{"compound": "Cr2TaC2", "space_group": "#63", "method": "r²SCAN", "volume [Å³ per atom]": 10.9}
{"compound": "MgK2Ge4", "space_group": "#216", "method": "r²SCAN", "volume [Å³ per atom]": 30.4}
{"compound": "CrSeCl", "space_group": "#109", "method": "r²SCAN", "volume [Å³ per atom]": 21.9}
{"compound": "TiBa2OF6", "space_group": "#9", "method": "r²SCAN", "volume [Å³ per atom]": 15.4, "experimental value": "volume 15.49 Å³/atom (diffraction)"}
{"compound": "KRuO3", "space_group": "Pm-3m", "method": "r2SCAN+rVV10", "volume [Å³ per atom]": 11.6}
{"compound": "Fe5Mn2O12", "space_group": "#146", "method": "r2SCAN+U", "volume [Å³ per atom]": 9.9}
{"compound": "Be2Os2La2Ca", "space_group": "#139", "method": "r2SCAN+rVV10", "volume [Å³ per atom]": 24.1}
{"compound": "ScNdO3", "space_group": "#63", "method": "r²SCAN", "volume [Å³ per atom]": 12.7, "experimental value": "ScNdO3 (Pnma): volume 12.91 Å³/atom (diffraction)"}
{"compound": "Co3O4", "space_group": "#43", "method": "r2SCAN+U", "volume [Å³ per atom]": 12.0, "experimental value": "Co3O4 (Fd-3m): volume 9.43 Å³/atom (301 K, diffraction)"}
{"compound": "Tm5CuHg2", "space_group": "I4/mcm", "method": "r²SCAN", "volume [Å³ per atom]": 24.7}
{"compound": "ZrYLiO4", "space_group": "#26", "method": "r²SCAN", "volume [Å³ per atom]": 11.5}
{"compound": "MnCd2Br6", "space_group": "#162", "method": "r2SCAN+rVV10", "volume [Å³ per atom]": 28.0}
{"compound": "SnFeBa2O6", "space_group": "#8", "method": "r²SCAN", "volume [Å³ per atom]": 14.1}
{"compound": "CoAgKTe2", "space_group": "#66", "method": "r2SCAN+rVV10", "volume [Å³ per atom]": 28.0}
{"compound": "TaTl3S4", "space_group": "#217", "method": "vdW-DF-cx", "volume [Å³ per atom]": 27.6, "experimental value": "volume 28.20 Å³/atom (diffraction)"}
{"compound": "Li4FeN2", "space_group": "P-1", "method": "r²SCAN", "volume [Å³ per atom]": 10.8}
{"compound": "BiPdEr", "space_group": "#216", "method": "PBE", "volume [Å³ per atom]": 25.0}
{"compound": "MnCrB", "space_group": "#70", "method": "PBE", "volume [Å³ per atom]": 9.1}
{"compound": "LiBiO2", "space_group": "P-42m", "method": "r²SCAN", "volume [Å³ per atom]": 14.5, "experimental value": "LiBiO2 (Ibam): volume 14.51 Å³/atom (diffraction)"}
{"compound": "RbAgPdCl6", "space_group": "R3", "method": "HSEsol", "volume [Å³ per atom]": 25.8}
{"compound": "Os2NaK3O9", "space_group": "#194", "method": "r²SCAN", "volume [Å³ per atom]": 14.7, "experimental value": "volume 14.87 Å³/atom (293 K, diffraction)"}
{"compound": "Cu2SrO3", "space_group": "#65", "method": "r2SCAN+rVV10", "volume [Å³ per atom]": 13.0}
{"compound": "W2CuTlO8", "space_group": "#3", "method": "r²SCAN", "volume [Å³ per atom]": 12.1}
{"compound": "GaRh3", "space_group": "#221", "method": "r²SCAN", "volume [Å³ per atom]": 13.8}
{"compound": "V3SeBr7", "space_group": "#8", "method": "r2SCAN+U+rVV10", "volume [Å³ per atom]": 26.0}
{"compound": "SnMn2Ba2As4", "space_group": "#6", "method": "r²SCAN", "volume [Å³ per atom]": 28.7}
{"compound": "RhO2H", "space_group": "#31", "method": "r2SCAN+rVV10", "volume [Å³ per atom]": 8.1}
{"compound": "ReMn2CoO6", "space_group": "#146", "method": "r2SCAN+U", "volume [Å³ per atom]": 11.1}
{"compound": "Cu2S", "space_group": "Fm-3m", "system": "no spin", "method": "r²SCAN", "volume [Å³ per atom]": 14.1, "experimental value": "Cu2S (P43212): volume 15.02 Å³/atom (diffraction)"}
{"compound": "CsFeS2O8", "space_group": "#147", "method": "r2SCANh", "volume [Å³ per atom]": 15.3}
{"compound": "Ba2Mg12Ru3Sn2", "space_group": "R-3m", "method": "r²SCAN", "volume [Å³ per atom]": 22.4}
{"compound": "FeNdBa2O5", "space_group": "#11", "method": "r2SCAN+U", "volume [Å³ per atom]": 17.2}